Calculated properties

Calculations on the (100) surface of NiTiSi2 (Pmn21) (7.6 Å film) with PBEsol yield a density of states within about 0.2 eV of the Fermi energy of 0.466 states/eV per atom.

With r2SCAN+D3(BJ), we obtain for a 2D form of MoSeTe (P21/m) (2 layers) a density of states within about 0.2 eV of the Fermi energy of 0.304 states/eV per atom.

With r2SCAN+rVV10, we obtain for the (11-20) surface of RuMoN2 (P63/mmc) (5.7 Å film) a density of states within about 0.2 eV of the Fermi energy of 0.564 states/eV per atom.

With PW91, we obtain for BiInIr (F-43m) a density of states within about 0.2 eV of the Fermi energy of 0.454 states/eV per atom and a mean Fermi speed of 6.957 10⁵ m/s.

Calculations on the (100) surface of Pt2Mo-type VNi2 (Immm) (5.0 Å film) with PBE yield a density of states within about 0.2 eV of the Fermi energy of 1.539 states/eV per atom.

With PBEsol, we obtain for the (111) surface of body-centered cubic elemental tantalum (4.7 Å film) a density of states within about 0.2 eV of the Fermi energy of 0.864 states/eV per atom.

With r2SCAN, we obtain for Pb3Sn (P63/mmc) a density of states within about 0.2 eV of the Fermi energy of 0.461 states/eV per atom.

With r2SCAN, we obtain for the (10-10) surface of C14 Mg2Y (P63/mmc) (10.4 Å film) a density of states within about 0.2 eV of the Fermi energy of 1.018 states/eV per atom.

Calculations on a (10-10) film of RuAl2 (about 15 Å thick ({211} on the underlying cubic axes), with Ge for the outermost Al) with r2SCAN yield a density of states within about 0.2 eV of the Fermi energy of 0.562 states/eV per atom.

Calculations on the (110) surface of Cu3Ni (Pmmm) (4.1 Å film) with PBE (remark: doubtful) yield a density of states within about 0.2 eV of the Fermi energy of 0.736 states/eV per atom.

With LDA (VWN), we obtain for the (110) surface of NiCo (P4/mmm) (3.5 Å film) a density of states within about 0.2 eV of the Fermi energy of 1.690 states/eV per atom, a spin polarization P close to the Fermi level of -73.63 % and a largest local magnetic moment (spin contribution) of 1.789 μB.

Calculations on the (101) surface of dimanganese boride (I4/mcm) (4.8 Å film) with r2SCAN (remark: doubtful) yield a density of states within about 0.2 eV of the Fermi energy of 1.219 states/eV per atom.

With WC, we obtain for the (111) surface of PtCu3 (Pm-3m) (4.2 Å film) (remark: doubtful) a density of states within about 0.2 eV of the Fermi energy of 0.474 states/eV per atom.

With PBEsol, we obtain for the (010) surface of MoPAs (Cmc21) (5.8 Å film) a density of states within about 0.2 eV of the Fermi energy of 0.823 states/eV per atom.

Calculations on nickel with LDA yield a density of states within about 0.2 eV of the Fermi energy of 1.705 states/eV per atom, a mean Fermi speed of 2.804 10⁵ m/s, a spin polarization P close to the Fermi level of -80.26 % and a largest local magnetic moment (spin contribution) of 0.645 μB. In experiments on it, the ordered moment is 0.6 μB (for Ni, reduced to saturation at 0 K).

Calculations on the (10-10) surface of breithauptite (NiSb) (P63/mmc) (13.8 Å film) with PBE yield a density of states within about 0.2 eV of the Fermi energy of 0.640 states/eV per atom.

With PBE, we obtain for the (10-10) surface of hafnium(III) nitride (P63/mmc) (10.9 Å film) a density of states within about 0.2 eV of the Fermi energy of 0.383 states/eV per atom.

Calculations on the (10-10) surface of Ti2ZrN3 (P-3m1) (5.3 Å film) with PBEsol yield a density of states within about 0.2 eV of the Fermi energy of 0.540 states/eV per atom.

With LDA, we obtain for Ga2RuLi (Fm-3m) a density of states within about 0.2 eV of the Fermi energy of 0.428 states/eV per atom and a mean Fermi speed of 7.049 10⁵ m/s.

With PBE, we obtain for the (111) surface of Cu3Au-type Au3Pd (7.0 Å film) (remark: doubtful) a density of states within about 0.2 eV of the Fermi energy of 0.257 states/eV per atom.

Calculations on the (11-20) surface of Sn2AuPd2 (P3m1) (4.4 Å film) with PBEsol yield a density of states within about 0.2 eV of the Fermi energy of 0.507 states/eV per atom.

With LDA (VWN), we obtain for a 2D form of SnTiSe4 (P2/m) (2 layers) a density of states within about 0.2 eV of the Fermi energy of 0.237 states/eV per atom.

With PBE, we obtain for the (100) surface of eta2-AlCu (C2/m) (15.9 Å film) a density of states within about 0.2 eV of the Fermi energy of 0.274 states/eV per atom.

With PBE, we obtain for the (110) surface of FeAl (Pm-3m) (10.1 Å film) a density of states within about 0.2 eV of the Fermi energy of 0.970 states/eV per atom, a spin polarization P close to the Fermi level of -51.14 % and a largest local magnetic moment (spin contribution) of 2.040 μB.

Calculations on the (100) surface of dicobalt carbide (Pnnm) (10.8 Å film) with LDA yield a density of states within about 0.2 eV of the Fermi energy of 1.013 states/eV per atom, a spin polarization P close to the Fermi level of -31.17 % and a largest local magnetic moment (spin contribution) of 0.705 μB.

Calculations on the (10-10) surface of zirconium(III) nitride (P63/mmc) (11.0 Å film) with rVV10 yield a density of states within about 0.2 eV of the Fermi energy of 0.402 states/eV per atom.

With r2SCAN, we obtain for the (100) surface of PdPtSi (I-4m2) (8.1 Å film) a density of states within about 0.2 eV of the Fermi energy of 0.402 states/eV per atom.

Calculations on a (10-10) slab of elemental ruthenium (about 9 Å thick, with Ni for the outermost Ru) with LDA yield a density of states within about 0.2 eV of the Fermi energy of 1.589 states/eV per atom and a largest local magnetic moment (spin contribution) of 0.000 μB.

With optB88-vdW, we obtain for the (110) surface of PdCo (Pmmm) (6.4 Å film) a density of states within about 0.2 eV of the Fermi energy of 1.118 states/eV per atom, a spin polarization P close to the Fermi level of -64.95 % and a largest local magnetic moment (spin contribution) of 1.890 μB.

With LDA, we obtain for a 2D form of Sn2TiSSe5 (Cm) (2 layers) a density of states within about 0.2 eV of the Fermi energy of 0.263 states/eV per atom.

Calculations on the (001) surface of Au2Ti (I4/mmm) (16.9 Å film) with PBEsol yield a density of states within about 0.2 eV of the Fermi energy of 0.935 states/eV per atom, a spin polarization P close to the Fermi level of 16.17 % and a largest local magnetic moment (spin contribution) of 0.299 μB.

With PBEsol, we obtain for hcp elemental cadmium a density of states within about 0.2 eV of the Fermi energy of 0.216 states/eV per atom and a mean Fermi speed of 14.39 10⁵ m/s.